{"formula": "GeIO₆Sc", "sg": "P312, No. 149", "xc": "r2SCAN", "remark": "doubtful: the cell's symmetry or starting geometry may have kept it from a lower structure", "mean electron effective mass [m_e]": 0.72}
{"formula": "LuMoN₂", "sg": "R3̄m, No. 166", "xc": "r2SCAN", "volume [Å³/atom]": 11}
{"formula": "NbWMoSe6", "sg": "Cm", "case": "at 1 GPa", "xc": "rVV10", "calculated band gap [eV]": 0.0}
{"formula": "gamma-magnesium dihydride", "sg": "Pbcn, No. 60", "xc": "r2SCAN", "volume [Å³/atom]": 10, "lab value": "MgH2 (P42/mnm): volume 10.27 Å³/atom (diffraction)"}